{"compound": "cubic LaRuZn4", "space_group": "F-43m, no. 216", "method": "rVV10", "Poisson's ratio (Voigt–Reuss–Hill average)": 0.348, "isotropic aggregate V_P [km s⁻¹]": 4.130, "polycrystalline transverse sound velocity [km s⁻¹]": 1.994, "Debye temperature from elastic constants [K]": 257.2}
{"compound": "monoclinic Cd2Ru3O8", "space_group": "C2/m, no. 12", "method": "MACE-MPA-0 (machine-learned potential)", "Voigt–Reuss–Hill shear modulus [GPa]": 28.91, "E_VRH [GPa]": 79.91, "Poisson's ratio (Voigt–Reuss–Hill average)": 0.382, "isotropic aggregate V_P [km s⁻¹]": 4.780, "polycrystalline transverse sound velocity [km s⁻¹]": 2.088, "Debye temperature from elastic constants [K]": 301.4}
{"compound": "La3NbO7", "space_group": "Cmcm", "method": "HSE", "a-axis lattice constant [Å]": 11.13, "b-axis lattice constant [Å]": 7.569, "unit-cell edge length c [Å]": 7.765, "D_calc [g cm⁻³]": 6.313, "average distance from each atom to its closest neighbor [Å]": 2.150, "smallest first-neighbour distance of niobium [Å]": 1.980, "experimental value": "a = 11.176, b = 7.639, c = 7.761 Å (polycrystal, X-ray diffraction, on the paper's own axes)"}
{"compound": "tetragonal Ta2TiNb12", "space_group": "I4/m, no. 87", "system": "-1.5% strain applied along the [001] axis", "method": "HSE", "computed E_g [eV]": 0.00}
{"compound": "monoclinic C6H5N3OS", "space_group": "P2_1, no. 4", "system": "under 4 GPa", "method": "rVV10", "remark": "without LO-TO splitting", "maximum zone-center phonon frequency (no LO-TO splitting) [cm⁻¹]": 3141}
{"compound": "C13H10N4O5", "space_group": "C2", "system": "+3% biaxial strain in the (010) plane", "method": "HISS", "computed lowest direct bandgap [eV]": 3.508}
{"compound": "rhombohedral CsOsBr6", "space_group": "R-3m, no. 166", "system": "under 1 GPa", "method": "HSE", "volume per atom [Å^3/atom]": 35.5}
{"compound": "ordered AlSe0.5S0.5", "system": "nanosheet", "method": "LDA", "computed lowest direct bandgap [eV]": 2.552}
{"compound": "orthorhombic BiNbO4", "space_group": "Cmcm, no. 63", "system": "constrained to the BiVO4 lattice", "method": "HSE", "optical transition energy (median) [eV]": 8.191}
{"compound": "monoclinic CsK2Cr3Te6", "space_group": "C2/m, no. 12", "system": "FM", "method": "LDA+U", "magnetization M [Bohr magnetons per atom]": 0.75}
{"compound": "zinc-blende ZnS", "space_group": "F-43m", "method": "PET-OMat-S+D3(BJ) (machine-learned potential)", "volume per atom [Å^3/atom]": 19.5, "experimental value": "volume 19.78 Å³/atom (diffraction)"}
{"compound": "MgHfNbC", "space_group": "P2/m", "method": "MACE-MPA-0 (machine-learned potential)", "bulk modulus B_0 [GPa]": 106}
{"compound": "hexagonal TiMo2TaO8", "space_group": "P-6m2, no. 187", "method": "HSE", "computed E_g [eV]": 0.00}
{"compound": "cubic Ni2CuPb", "space_group": "Fm-3m, no. 225", "method": "LDA", "volume per atom [Å^3/atom]": 13.2}
{"compound": "orthorhombic TiNiSi4", "space_group": "F222, no. 22", "method": "MS1", "average DOS within approximately ±0.2 eV of the Fermi level [states/eV per atom]": 0.550}
{"compound": "Zr6IrSb2", "space_group": "P-62m", "system": "-2.4% biaxial strain in the (0001) plane", "method": "MACE-MPA-0 (machine-learned potential)", "energy difference ΔE with respect to the unstrained lattice [meV per atom]": 15.68, "⟨σ_∥⟩ (tension positive) [GPa]": -4.915}
{"compound": "tetragonal Sr4ZnCdSn4O2S12", "space_group": "P-4, no. 81", "method": "r²SCAN", "formation energy from the elements [eV per atom]": -1.41}
{"compound": "Co2Cu2Ni", "space_group": "P-1", "system": "P-1 order with 61% unlike pairs", "method": "EAM (force field)", "volume per atom [Å^3/atom]": 11.3}
{"compound": "tetragonal HfMgTi2Sb2", "space_group": "I4mm, no. 107", "method": "r²SCAN", "D_calc [g cm⁻³]": 7.130, "average distance from each atom to its closest neighbor [Å]": 2.902, "a-axis lattice constant [Å]": 4.197, "unit-cell edge length c [Å]": 14.33, "average nearest-neighbor distance at the 9-coordinate Sb site [Å]": 2.938}
{"compound": "orthorhombic Pt3Au7", "space_group": "Amm2, no. 38", "method": "GGA-PBEsol", "formation energy from the elements [eV per atom]": 0.04}
{"compound": "trigonal LuHBrI", "space_group": "P3m1, no. 156", "method": "r2SCAN+D3(BJ)", "hole conductivity effective mass (directional harmonic mean) [m₀]": 1.096, "relative energy taking the P-3m1 atomic ordering with 10% unlike-species pairs as zero [meV per atom]": 0.051}
{"compound": "rhombohedral InRhF6", "space_group": "R-3, no. 148", "method": "HSE", "formation energy from the elements [eV per atom]": -2.23}
{"compound": "tetragonal ordered Ba0.5Sr0.5Cl2", "space_group": "P4/mmm, no. 123", "method": "GAM", "Voigt–Reuss–Hill shear modulus [GPa]": 10.65, "E_VRH [GPa]": 28.82, "elastic stiffness coefficient c11 [GPa]": 47.69, "elastic stiffness coefficient c12 [GPa]": 30.16, "elastic stiffness coefficient c13 [GPa]": 19.14}
{"compound": "rhombohedral InGa4Al2P7", "space_group": "R3m, no. 160", "method": "r²SCAN", "volume per atom [Å^3/atom]": 21.1}